{"formula": "rock-salt InN", "xc": "DFT-PBE", "remark": "without LO-TO splitting", "highest optical phonon frequency at Γ [cm⁻¹]": 251, "expt.": "InN (F-43m): highest zone-centre phonon 457 cm⁻¹ (film, Raman scattering)"}
{"formula": "tetragonal YRu2P2", "sg": "#139", "xc": "PET-OMat-S (machine-learned potential)", "average volume per atom [Å3/atom]": 15.7}
{"formula": "orthorhombic TaReSi", "sg": "#46", "xc": "DFT-PBEsol", "average volume per atom [Å3/atom]": 14.8}
{"formula": "rhombohedral Li2GeMoO6", "sg": "#148", "case": "pressurized to 2 GPa", "xc": "DFT (r2SCAN)", "average volume per atom [Å3/atom]": 9.4}